r²SCAN run on Y2Sc2Si3 (P-6m2), (11-20) surface, 4.7 Å film finished: theoretical band gap = 0.2 eV
HSE run on CdZnTe2 (No. 156), thallium-on-cadmium substitution, 1 out of 9 (remark: doubtful) finished: cell spin magnetic moment = 1 μ_B
GGA-PBEsol run on Fe3Co2Ni (P4/mmm), neutral Fe-on-Ni antisite, 24-atom cell finished: max. displacement of host atoms = 0.023 Å
GGA-PBEsol run on GaAlP2(11-20) (No. 156), 5.8 Å thin film finished: IP = 5.7 eV
PET-MAD-S 1.6 (machine-learned potential) run on ScBSe3 (No. 119) finished: lowest zone-centre optic mode frequency (negative when imaginary) = 42.26 cm⁻¹
GGA-PBEsol run on Cu2InAlO4 (No. 166), neutral aluminum antisite on the indium site, pure-element reservoirs, 32-atom supercell (remark: doubtful) finished: energy of formation = -4.2 eV
GGA-PBE run on In2NP(11-20) (No. 156), 5.8 Å thin film finished: IP = 5.2 eV
GGA-PBE run on SnGe2SeTe2 (No. 156) finished: elastic modulus C33 = 36.37 GPa, elastic modulus C44 = 24.54 GPa, Poisson's ratio νH in the Hill approximation = 0.225, polycrystalline longitudinal sound velocity = 3.262 km/s, transverse wave speed cT in a polycrystalline solid = 1.944 km/s, elastic-constant Debye temperature TD = 210.7 K
DFT-LDA run on Sr2Cu6P5 (No. 139), arsenic-on-phosphorus substitution (site 3 of 3), dopant: As, 20% finished: density of electronic states g(E) within roughly 0.4 eV on either side of the Fermi level = 0.248 states/eV per atom
HSE run on cubic AlSb finished: theoretical minimum direct energy gap = 2.041 eV [lab value: smallest direct gap = 2.3 eV (300 K)]
SCAN run on TaWSe2Te2 (No. 156) finished: density of electronic states g(E) within roughly 0.4 eV on either side of the Fermi level = 0.393 states/eV per atom
GGA-PBE run on rocksalt PbSe (No. 225) finished: volume per atom = 30 A^3/atom [lab value: volume = 28.67 Å³/atom (298 K, diffraction)]
PBE+D3(BJ) run on TaMoSe4 (No. 187), neutral tantalum self-interstitial, pure-element reservoirs, 24-atom supercell finished: energy of formation = 1.5 eV
HSE06@PBE run on 1T-HfSe2, 2D slab, thickness of 4 layers finished: electron affinity χ = 4.7 eV
GGA-PBE run on W3Mo2 (C2/m), (100) surface, 19.5 Å film finished: average nearest-neighbor distance ⟨dNN⟩ = 2.674 Å, film thickness measured between the outermost atomic centers = 17.78 Å, separation of the closest pair of atoms = 2.553 Å
WC run on B1 NaI, tellurium-on-iodine substitution, dopant: Te, 12.5% finished: theoretical largest gap near EF = 3.014 eV, theoretical occupied-unoccupied gap = 0.000 eV [lab value: undoped NaI (Fm-3m): band gap = 5.89 eV]